Computed values

At the RPBE level, the (010) surface of Ru7IrO16 (Immm) shows an Ead of H using RPBE of -0.979 eV. According to DFT-r2SCAN, KNaGdTaO5 (P4/nmm) has a bulk modulus of 87 GPa. At the HSEsol level, Pd4SrCs7I24 (Fmm2) shows an atomic volume of 39.6 A^3/atom. According to DFT-r2SCAN, AlRu4Sc3 (Pmmm) has a net magnetization of 0.00 μ_B/atom. At the DFT-r2SCAN level, Ni2CaGe2(102) surface (I4/mmm) (no spin) shows an electron work function of 3.61 eV. At the r2SCAN+rVV10 level, the (11-1) surface of BaAu2Sb2 (P21/m) shows a surface energy per unit area of 0.69 J/m^2. At the DFT-r2SCAN level, DyNiAl2 (Cmcm) shows a bulk modulus of 99 GPa. According to evGW0 from r2SCAN, beta-TaON (P21/c) has an evGW0 direct band gap of 3.33 eV. Measurements on it find a smallest direct gap of 2.67 eV (powder, optical). According to r2SCAN+U, at the ground state's structure, paralstonite Ba0.5Ca0.5CO3 has an estimated energy separation from the Ce³⁺ 5d state to the conduction band minimum of 1.13 eV. At the DFT-r2SCAN level, chalcopyrite-type ZnSiP2 shows a formation energy from the elements of -0.40 eV/atom. In experiments on it, the formation enthalpy is -123.9 kJ/mol. At the DFT-r2SCAN level, Ba4NaSb3O12 (Im-3m) shows a net magnetization of 0.00 μ_B/atom. At the DFT-r2SCAN level, hexagonal WC (P-6m2) shows a mass density of 15.61 g/cm³, an energy relative to the most stable decomposition products of -172 meV/atom, a cohesive energy Ec of 7.97 eV/atom and a total DOS at the Fermi energy of 0.14 per eV per atom. Experimentally, it has a density of 15.6 g/cm³ (hexagonal) and a cohesive energy of 8.31 eV per atom (hexagonal, atomization energy from thermochemical data at 298 K). At the r2SCAN+rVV10 level, a neutral Y vacancy in Y2AgS (Cmcm) shows a change in total supercell magnetisation on introducing a vacancy of 0.00 μ_B. According to r2SCAN+rVV10, without spin-orbit coupling, at 300 K, CaGeSe2 (R-3m) has a conduction-band density of states effective mass of 0.35 m_e and a density of states effective mass of holes mdh of 0.46 m_e. According to DFT-HSE06, Ga2HgS2 (R-3m) has a calculated VBM–CBM gap of 1.60 eV. According to DFT-r2SCAN, Cd2Ni2MgTb2(111) surface (Cmmm) (no spin) has a surface energy per unit area of 1.00 J/m^2. According to DFT-r2SCAN, Au5GeO4(10-2) surface (P21/c) has a VBM depth below vacuum of 5.89 eV. According to r2SCAN+U, Sr12Co6Si11O42C (P1) has a largest site-resolved magnetic moment of 2.51 μ_B, a net magnetization of 0.00 T and an energy gain of the FM state over the most stable alternative spin configuration of -3 meV per magnetic atom. At the DFT-HSE06 level, SiPN3 (Cc) shows a calculated lowest direct bandgap of 5.85 eV, a mass density of 2.99 g/cm³ and an energy relative to the most stable decomposition products of 13 meV/atom. According to RPBE, GaPdMg4(111) surface (F-43m) has an Ead of Cl using RPBE of -2.298 eV. According to DFT-r2SCAN, SrAcRh (Pnma) has a net magnetization of 0.00 μ_B/atom. At the DFT-r2SCAN level, Pb3Hg(102) surface (P4/mmm) shows an electron work function of 3.90 eV. At the DFT-r2SCAN level, Ta2NiO6 (P42/mnm) shows a net magnetization of 0.00 μ_B/atom. At the DFT-r2SCAN level, a neutral missing oxygen atom in LaBO3 (Pnma) (O-rich) shows a formation enthalpy of 6.38 eV. At the DFT-r2SCAN level, SnAg3Pd6 (C2/m) (no spin) shows a formation energy from the elements of -0.24 eV/atom. According to r2SCANh, wolframite-type MoMnO4 (P2/c) has an atomic volume of 11.3 A^3/atom. Measurements on MoMnO4 (C2/m) find a volume of 14.23 Å³/atom (diffraction). At the DFT-r2SCAN level, AgSrP(10-11) surface (P63/mmc) shows a surface energy per unit area of 0.85 J/m^2. At the r2SCAN+U level, Ba24CoV7O40 (Imm2) (remark: the magnetic order is undecided) shows a largest site-resolved magnetic moment of 2.39 μ_B, a net magnetization of 0.07 T and an energy gain of the FM state over the most stable alternative spin configuration of 0.0 meV per magnetic atom. At the r2SCAN+rVV10 level, In5AgTe8 (C2) shows a mass density of 5.76 g/cm³, an energy relative to the most stable decomposition products of -8 meV/atom and a cohesive energy Ec of 2.98 eV/atom. At the r2SCAN+U level, Cs3PbCu4S8O32 (P1) (remark: the magnetic order is undecided) shows a net magnetization of 0.06 μ_B/atom. According to DFT-r2SCAN, Sc5S7 (C2/m) has a net magnetization of 0.00 μ_B/atom. At the r2SCAN+rVV10 level, ZrSrGe2O7 (P21/c) shows a net magnetization of 0.00 μ_B/atom.